formula	symmetry	system	functional	remark	result	lab value
Zr3CuAl3Si2	P31m	neutral Si-on-Al antisite, 54-atom cell, from the pure elements	PBEsol	-	E$_{form}$ 0.4 eV	-
Rb2PdH4	P42/mnm	(100) surface, 8.7 Å film	PBEsol	-	surface energy σ 0.2 J m⁻²	-
KNaMoO2F4	P4/nmm	-	PBEsol	-	volume per atom 17 Å3/atom	-
FeMoO4	F-43m	vanadium replacing molybdenum, 1 in 4	PBEsol+DMFT	-	largest paramagnetic-state d-shell local moment at long times 3.982 μB; largest instantaneous d-electron local moment 4.040 μB	-
Nb$_{2}$O$_{2}$F$_{3}$(001) slab	C2/c, #15	10.7 Å thick layer	r2SCAN+rVV10	-	theoretical band-gap energy 0.5 eV	-
Pt5Cu4	I4/mmm	-	MGGAC	-	DOS within ~0.2 eV of E$_{F}$ 0.725 states/eV per atom	-
LaScO$_{3}$(001) slab	P2$_{1}$/m, #11	6.4 Å thick layer	LDA	-	IP 5.5 eV	-
Co$_{3}$Pt$_{2}$Ni$_{4}$	C2/m, #12	-	PBEsol	-	magnetic moment per atom 1.0 Bohr magnetons per atom	-
BaYF$_{5}$	C2/c, #15	Cl dopant on a F site (2-fold site), 1-in-20 replacement	BLYP	-	theoretical maximum gap around the Fermi energy 6.723 eV; theoretical HOMO-LUMO energy gap ΔE$_{HL}$ 6.723 eV	-
Al$_{2}$BP$_{2}$As(11-20) slab	P3m1, #156	7.4 Å thick layer	LDA	-	theoretical lowest direct bandgap 0.973 eV	-
TaNb2WSe8	Pmm2	neutral Nb vacancy (site 1 of 2), 48-atom cell, from the pure elements	rev-vdW-DF2	-	E$_{form}$ 4.3 eV	-
Ti$_{6}$FeCo$_{3}$Zn$_{2}$	I4mm, #107	-	PET-OMat-S (machine-learned potential)	-	isotropic shear modulus μ (Hill approximation) 48.14 GPa; Young's modulus (Voigt–Reuss–Hill average) 129.4 GPa; ω$_{max}$(Γ) of the simulation cell 299.9 1/cm; Poisson's ratio (Hill) 0.344; longitudinal sound velocity v$_{l}$ (polycrystalline) 5.606 km s⁻¹; v$_{t}$ (polycrystal) 2.731 km s⁻¹	-
In$_{2}$Ga$_{3}$AlSb$_{6}$	P-4m2, #115	-	PBEsol	-	enthalpy of formation -0.1 eV/atom	-
MgGa$_{2}$(0001) slab	P6$_{3}$/mmc, #194	10.2 Å thick layer	r2SCAN	-	DOS within ~0.2 eV of E$_{F}$ 0.317 states/eV per atom	-
ordered Ta$_{0.5}$Nb$_{0.5}$C	P31m, #157	neutral antisite Nb on the Ta sublattice (3-fold site), 36-atom host supercell, chemical potentials taken from the elemental phases	r2SCAN+SOC	doubtful: it includes the strain energy of another functional's geometry	E$_{form}$ -0.1 eV	-
Eu(10-11) slab	P6$_{3}$/mmc, #194	11.6 Å thick layer	r2SCAN	-	work function Φ 3.0 eV	Eu (bcc, Im-3m): work function = 2.5 eV (photoemission)